[DFT-HSE06] ordered Mg0.25Zn0.75O (Cm, monoclinic): calculated energy gap = 3.08 eV [measured: Mg0.25Zn0.75O (alloy, P63mc): band gap = 3.83 eV (film, optical absorption)]
[r2SCAN+rVV10] GdCuHg7Cd3Te4Se8 (P1, triclinic) (remark: the magnetic order is undecided): magnetization M = 0.29 μ_B/atom
[DFT-PBEsol] KTlLa4O4Te3 (I4mm, tetragonal): volume = 24.2 Å³ per atom
[r2SCAN+rVV10] CdBeTe2 (I-42d, tetragonal): shear modulus G = 24 GPa, modulus of elasticity = 63 GPa
[DFT-HSE06] GaCr2RhO6 (C2/c, monoclinic): heat of formation = -1.87 eV per atom
[DFT-HSE06] BaCa7Mn15BeP16 (Cm, monoclinic): calculated energy gap = 1.09 eV
[DFT-r2SCAN] Co3AlO6 (R3): shear modulus G = 165 GPa, modulus of elasticity = 412 GPa
[r2SCAN+rVV10] Co2Th3N5 (Immm): bulk modulus = 214 GPa
[r2SCAN+rVV10] Cu2HgSiTe3S (Cm, monoclinic): crystallographic density Dx = 6.34 g/cm³, signed distance to the hull of all other phases (positive above) = 45 meV atom⁻¹, E_coh per atom = 3.25 eV per atom
[r2SCAN+rVV10] ZnAlSiN3 (I-42d, tetragonal), (106) slab: surface energy γ = 2.71 J m-2
[DFT-HSE06] C4N4S3 (Pbcn, orthorhombic): calculated smallest direct band-gap energy Eg,dir = 3.64 eV
[r2SCAN+U+rVV10] CuGa3O5 (C2/m, monoclinic): crystallographic density Dx = 6.04 g/cm³, signed distance to the hull of all other phases (positive above) = 36 meV atom⁻¹
[DFT-r2SCAN] Y3PON4 (I4/mcm): shear modulus G = 123 GPa, modulus of elasticity = 302 GPa
[DFT-r2SCAN] Na2Ti3O7 (P21/m): ε∞ (r2SCAN) = 4.14
[DFT-r2SCAN] NaSn2As2 (R-3m, rhombohedral): calculated energy gap = 0.00 eV [measured: band gap = 0 eV (a metal, no gap)]
[DFT-PBEsol] MgPt4Sn7 (I-42m, tetragonal), (111) slab: surface energy γ = 0.84 J m-2
[r2SCAN+rVV10] half-Heusler MgNiSb (F-43m): heat of formation = -0.43 eV per atom
[DFT-r2SCAN] Sr3IrO6 (P-31c, trigonal): crystallographic density Dx = 5.59 g/cm³, signed distance to the hull of all other phases (positive above) = 34 meV atom⁻¹, E_coh per atom = 5.23 eV per atom
[DFT-r2SCAN] Ca2AgSi2 (C2/m, monoclinic): heat of formation = -0.50 eV per atom
[DFT-r2SCAN] Cd4Ti8N7 (P-3m1, trigonal): heat of formation = -1.46 eV per atom
[DFT-r2SCAN] CsSc3Th2Se6 (P-3m1, trigonal), (0001) slab: surface energy γ = 0.34 J m-2
[RPBE] Zr2Ni3Ga (P63/mmc), (10-12) surface (remark: on (10−12), next to Ni and Zr): RPBE energy barrier for dissociative chemisorption of N2(g) = 0.13 eV, ΔE‡(N2* dissociation, RPBE) = 0.81 eV, ETS for N2 dissociation in RPBE = 0.13 eV, dissociative chemisorption energy of N2 with fragments on neighbouring sites at the RPBE level = -1.08 eV
[DFT-r2SCAN] W14Os3Ir15 (P21/m, monoclinic): bulk modulus = 365 GPa
[r2SCAN+rVV10] CaAl2As2 (R-3m): crystallographic density Dx = 3.51 g/cm³, signed distance to the hull of all other phases (positive above) = 34 meV atom⁻¹, E_coh per atom = 3.98 eV per atom
[DFT-r2SCAN] CaBe2SiO5 (P31c, trigonal): calculated smallest direct band-gap energy Eg,dir = 5.56 eV
[DFT-r2SCAN] HfGaAl2 (I4/mmm, tetragonal), (112) slab: surface energy γ = 1.60 J m-2
[DFT-r2SCAN] hexagonal NbSi2, (10-13) slab: work function Φ = 4.63 eV [measured: NbSi2 (P6222): work function = 4.34 eV]
[DFT-PBEsol] Ca2Y6Th2Sc2C15 (P2/m, monoclinic): heat of formation = -0.27 eV per atom
[DFT-r2SCAN] Sr6Gd12Al12O41 (Cm, monoclinic): crystallographic density Dx = 6.93 g/cm³, signed distance to the hull of all other phases (positive above) = 30 meV atom⁻¹, E_coh per atom = 6.53 eV per atom
[r2SCAN+rVV10] H6Si2C2O3 (P321, trigonal): volume = 12.7 Å³ per atom
[DFT-r2SCAN] KMn2N2 (I4/mmm): bulk modulus = 45 GPa
[an optimally tuned hybrid with spin-orbit coupling] (As4SeS2)(As4S3)2 (Cm): calculated energy gap = 3.02 eV